Simulation summary

According to DFT-PBEsol, Sn4As3 (R-3m, #166) has a compression modulus of 56 GPa.
At the DFT-r2SCAN level, a (110)-oriented surface of Ga4SnSb2Te (I-4, #82) shows a surface energy γ of 0.57 J/m².
At the DFT-r2SCAN level, Mn5ZnGa4 (P-1, #2) shows a formation energy from the elements of -0.20 eV per atom.
According to DFT-PBEsol, NiAs-type scandium monotelluride (P63/mmc, #194) has a compression modulus of 71 GPa.
At the Boltzmann equation in the hybrid HSE06 level, orthorhombic nickel(II) arsenate (temperature: 300) (remark: without scattering by spins) shows a direction-averaged lattice thermal conductivity κ_lat at 300 K from the HSE06 phonon BTE of 12.74 W m-1 K-1, a min. principal κL (300 K, BTE, HSE06) of 10.96 W m-1 K-1 and a κph anisotropy ratio (max/min, 300 K, HSE06-BTE) of 1.33.
At the r2SCAN+U level, Mg3Ni3MnO8 (R-3m, #166) shows a compression modulus of 167 GPa.
According to DFT-r2SCAN, chalcopyrite-type LiPN2 has a formation energy from the elements of -0.96 eV per atom.
According to r2SCAN+U, with HSE06's ε∞, MgNiSi2O6 (C2/c, #15) has a highest phonon frequency at Γ with the non-analytical term correction of 1133 cm⁻¹.
At the r2SCAN+rVV10 level, Sc5Ga2Sb (I4/mcm, #140) shows a magnetic moment of 0.26 μB/atom.
At the DFT-HSE06 level, AgGaSnSe4 (I-4, #82) shows a computed smallest direct band-gap energy Eg,dir of 1.83 eV.
At the DFT-HSE06 level, ordered Ga0.5Al0.5N (P3m1, #156) shows a computed VBM–CBM gap of 4.05 eV.
According to DFT-r2SCAN, CaZn2BeO4 (I-42m, #121) has a crystallographic density Dx of 4.72 g cm⁻³, an E_hull (compound itself excluded from the hull) of 89 meV per atom and a cohesive energy (E_coh) of 4.78 eV per atom.
According to r2SCAN+rVV10, Y2Bi2O (C2/m, #12) has a crystallographic density Dx of 7.95 g cm⁻³, an E_hull (compound itself excluded from the hull) of 94 meV per atom, a cohesive energy (E_coh) of 5.17 eV per atom and an electronic density of states at the Fermi level N(EF) of 0.20 per eV per atom.
At the DFT-r2SCAN level, a (11-20)-oriented surface of CdGaSbS (R3m, #160) shows a surface energy γ of 0.44 J/m².
At the DFT-r2SCAN level, PaPt3 (P63/mmc, #194) shows a mean atomic volume of 18.0 Å³/atom.
According to DFT-r2SCAN, W2AlB2 (P4/mbm, #127) has a shear modulus G of 174 GPa and a Young's modulus of elasticity of 439 GPa.
At the DFT-HSE06 level, ZnBe2S3 (Cc, #9) shows a HSE06 hole complexity factor of 1.6, a mh* in the lightest direction (HSE06) of 0.44 m_e, a HSE06 hole effective mass along the heaviest direction of 1.57 m_e, a min[E_VB1(k) − E_VB2(k)] for the top two valence bands near the VBM (HSE06) of 0.01 eV, an assured Nv*K* for holes (HSE06) of 1.6 and an assured DOS mass md* for holes from HSE06 of 1.09 m_e.
According to phonons alone in PBEsol, at 300 K, CaAg10Al2 (Fmmm) has an electron MFP at 300 K of 15.6 nm.
According to r2SCAN+rVV10, ordered Sr0.75Ca0.25O (Pm-3m, #221) has a mean atomic volume of 16.2 Å³/atom.
At the the Boltzmann equation for a metal (r2SCAN, scaled by Ziman's formula, with PBEsol's spin-orbit correction) level, Ba2PdSn6 (Amm2, #38) (spin-orbit: if heavy) shows a ρph(77 K) from Ziman's formula (r2SCAN, with any SOC correction) of 15.67 micro-ohm cm.
At the DFT-r2SCAN level, Cu3Mg2AsO6 (R-3c, #167) shows a compression modulus of 143 GPa.
At the DFT-r2SCAN level, a (10-10)-oriented surface of Ti6Ga2C (P-3m1, #164) shows a surface energy γ of 1.83 J/m².
At the r2SCAN+rVV10 level, Ba2SnTe3 (Pnma, #62) shows a magnetic moment of 0.00 μB/atom.
Experiment gives K4ZnW3O12 (P-1) a volume of 17.56 Å³/atom (diffraction). According to DFT-HSE06, K4ZnW3O12 (P-1, #2) has a mean atomic volume of 18.4 Å³/atom.
According to r2SCAN+rVV10, CdMnGa4Se8 (P-4, #81) has a compression modulus of 41 GPa.
According to DFT-r2SCAN, a (111)-oriented surface of PtZnGe (F-43m, #216) has a surface energy γ of 0.90 J/m².
According to PBE0, YAP (yttrium orthoaluminate) (remark: without LO-TO splitting) has a maximum zone-center phonon frequency (no LO-TO splitting) of 739 cm⁻¹.
According to DFT-HSE06, hexagonal YGaO3 (P63cm) has a mean atomic volume of 12.2 Å³/atom.
At the Boltzmann equation in r2SCAN level, chalcopyrite copper aluminum diselenide (I-42d, #122) shows a relative coherence contribution to the lattice thermal conductivity at 300 K (BTE, r2SCAN) of 1.99 %, an anisotropy factor κ_lat(max)/κ_lat(min) at T = 300 K from the BTE with the r2SCAN meta-GGA of 1.10, a lowest principal lattice thermal conductivity at 300 K from the phonon Boltzmann equation with r2SCAN force constants of 5.46 W m-1 K-1, a mean ratio of phonon line width to phonon frequency at 300 K (DFT-BTE, r2SCAN) of 1.75 % and a r2SCAN direction-averaged lattice thermal conductivity κL at 300 K of 5.64 W m-1 K-1.
According to Eliashberg theory (on r2SCAN's linear response, with PBEsol's spin-orbit correction), Y3BiSe2 (P-3m1) has a λep⟨(ħω)²⟩ in r²SCAN, including any correction for spin–orbit coupling of 90 meV² and a logarithmic average phonon frequency ω_log of 11.5 meV.
Experimentally, Cu2O (Pn-3m) has a refractive index of 2.848 (cuprite, single crystal, at 589 nm). According to HSE06, of the electrons alone, at long wavelengths, Cu2O (copper(I) oxide) (Pn-3m, #224) has a birefringence magnitude of 0.000 and a refractive index (RI) of 2.500.
At the DFT-HSE06 level, Sc2Ge2O7 (scandium pyrogermanate) (P21/c, #14) shows a computed smallest direct band-gap energy Eg,dir of 6.12 eV.